ceria (CeO₂) in Fm-3m, -1.5% (001) biaxial strain | PBEsol | strain energy 8.059 meV/atom | average in-plane stress (tensile positive) -6.262 GPa
B1 RbBr | PBEsol | calculated energy gap 4.2 eV [experimental value: band gap 7.2 eV (NaCl structure)]
ordered ZnS₀.₅Te₀.₅ in R3m, +1.5% (0001) biaxial strain | PBE+D3(BJ) | mean atomic volume 24 Å³ per atom
L12 Pd₃Pt | PBEsol | K0 227 GPa
NaN3 in R-3m, -0.8% biaxial strain in the (0001) plane | LDA | strain energy 0.237 meV/atom | average in-plane stress (tensile positive) -0.358 GPa
cubic ZnS | WC | calculated energy gap 2.3 eV [experimental value: band gap 3.54 eV (sphalerite, 298 K)]
2H-SnS₂, -0.5% (0001) biaxial strain | r2SCAN0 | calculated lowest direct bandgap 3.658 eV [experimental value: unstrained SnS2 (P-3m1): smallest direct gap 2.88 eV (optical measurement)]
rock-salt SrS, +4.5% (111) biaxial strain | PBEsol | mean atomic volume 28 Å³ per atom [experimental value: unstrained SrS (Fm-3m): volume 27.27 Å³/atom (diffraction)]
SrWS₄ in I4₁/a | PBE | me* 0.87 m0
A7 Sb, at a pressure of 1.5 GPa | PBEsol | mean atomic volume 29 Å³ per atom [experimental value: Sb (R-3m) at ambient pressure: volume 29.99 Å³/atom (78 K, diffraction)]
Li₂PdSb in F-43m | rev-vdW-DF2 | calculated energy gap 0.0 eV
ScInN2 in P4/mmm, at 6 GPa | PBEsol (remark: doubtful) | me* 0.31 m0
ZrTiSi in R3m | LDA | calculated energy gap 0.0 eV
LiAlSi in F-43m | LDA (remark: doubtful: the gap is so narrow that the bands may be crossed or inverted) | calculated lowest direct bandgap 1.689 eV
wurtzite AlN, at a pressure of 6 GPa | mBJ | me* 0.35 m0
ordered Mg₀.₅Cd₀.₅O in P4/mmm | LDA | mean atomic volume 11 Å³ per atom
Li₂CuSn in F-43m | PET-OMAD-S (machine-learned potential) | K0 56 GPa
inverse perovskite Sc₃InN | PET-OMat-S (machine-learned potential) (remark: without LO-TO splitting) | maximum zone-center phonon frequency (no LO-TO splitting) 466 cm⁻¹
CsAu in Pm-3m | LDA | calculated lowest direct bandgap 1.043 eV
Mo3Ru2Al in P4/mmm | r2SCAN | DOS within ~0.2 eV of EF 0.713 states/eV per atom | intraband plasma frequency ωp (isotropic average) 6.072 eV | ωp (basal plane) 7.006 eV | unscreened plasma frequency along c 3.528 eV | ⟨ρλ⟩ (orientational average) 7.761 10⁻¹⁶ Ω m² | product of resistivity and electron mean free path in the ab plane 5.838 10⁻¹⁶ Ω m²
TaW₂ in Fmmm | LDA | calculated energy gap 0.0 eV
ZrMoC₂ in P-6m2 | PBEsol | ΔEf -0.5 eV atom⁻¹
AlCu in Pmma | r2SCAN | calculated energy gap 0.0 eV [experimental value: AlCu (body-centered orthorhombic): band gap 0 eV (metallic, no gap)]
diamond-cubic Ge, -0.75% (001) biaxial strain | GFN1-xTB (tight binding) | DOS within ~0.2 eV of EF 0.026 states/eV per atom | strain energy 0.955 meV/atom | average in-plane stress (tensile positive) -0.800 GPa
Na₂HgO₂ in I4/mmm | PET-OMAD-S (machine-learned potential) | mean atomic volume 15 Å³ per atom [experimental value: volume 15.58 Å³/atom (diffraction)]
ordered Mg₀.₅Zn₀.₅O in P-4m2 | PBEsol | mean atomic volume 12 Å³ per atom
ScAlN2 in P-4m2, -2.4% biaxial strain in the (001) plane, other dimensions held | PBE0 | calculated lowest direct bandgap 5.056 eV
TaVC2 in P-6m2 | r2SCAN | product of resistivity and electron mean free path in the ab plane 11.31 10⁻¹⁶ Ω m² | ρ × λ parallel to the c axis 5.794 10⁻¹⁶ Ω m²
TiZr₂NbN₄ in P-6m2, with the lattice vectors of HfZr₂NbN₄ | PBE | DOS within ~0.2 eV of EF 0.433 states/eV per atom
SnOS in P2₁3 | LDA (remark: doubtful: the gap is so narrow that the bands may be inverted) | me* 0.07 m0
cubic KTaO₃ | GW (G0W0 from PBEsol) | calculated lowest direct bandgap 4.063 eV [experimental value: smallest direct gap 4.35 eV (single crystal, spectroscopic ellipsometry)]
CuAu-I Ga₀.₅Al₀.₅As, -3.6% [001] uniaxial strain | PBEsol | elastic stiffness c33 100.8 GPa | elastic stiffness c44 54.57 GPa | strain energy 6.662 meV/atom | uniaxial tensile stress (negative in compression) -2.485 GPa | Hill-averaged Poisson ratio 0.267 | longitudinal sound speed in the polycrystalline material 5.318 km s⁻¹